Band gap: theory against experiment

### Ruddlesden–Popper Li2SrTa2O7 (Cmcm)
| source | value | notes |
|---|---|---|
| QSGW with the vertex | 5.38 eV | calculated |
| r2SCAN meta-GGA | 2.87 eV | calculated |
| HSE06 hybrid DFT | 3.85 eV | calculated |
| experiment | 3.9 eV | optical gap, roughly, at an unstated temperature, by diffuse reflectance, on a powder |

### CeRuPO (P4/nmm)
| source | value | notes |
|---|---|---|
| GGA-PBE | 0.00 eV | calculated |
| DFT-LDA | 0.00 eV | calculated |
| r²SCAN+rVV10 | 0.00 eV | calculated |
| GGA-PBEsol | 0.00 eV | calculated |
| r2SCAN meta-GGA | 0.00 eV | calculated |
| experiment | 0 eV | a metal, no gap |

### α-B2O3
| source | value | notes |
|---|---|---|
| GGA-PBE | 6.32 eV | calculated |
| GW (G0W0 from HSE06) | 10.78 eV | calculated |
| r2SCAN meta-GGA | 7.35 eV | calculated |
| GW (G0W0 from r²SCAN) | 10.29 eV | calculated |
| PBE0 | 9.18 eV | calculated |
| experiment | 9.0 eV | α, hexagonal |

### β-CsBiS2
| source | value | notes |
|---|---|---|
| SCAN+rVV10 | 1.80 eV | calculated |
| HSE06 hybrid DFT | 2.34 eV | calculated |
| r2SCAN meta-GGA | 1.94 eV | calculated |
| HSE06 with spin-orbit coupling | 2.10 eV | calculated |
| GGA-PBEsol | 1.47 eV | calculated |
| experiment | 1.43 eV | β, CsSbS2 type |